Computed values

With PBE+D4, we obtain for cubic LaAlO₃ in Pm3̄m (under uniaxial strain of +3% in the [110] direction) a computed smallest direct gap of 3.304 eV. In experiments on unstrained LaAlO3 (R-3c), the band gap is 5.6 eV (single crystal, optical measurement). With LDA, we obtain for Ba₃TaHf₂O₉ in P4/mmm (remark: doubtful: it includes the strain energy of another functional's geometry) a formation energy of -3.57 eV per atom.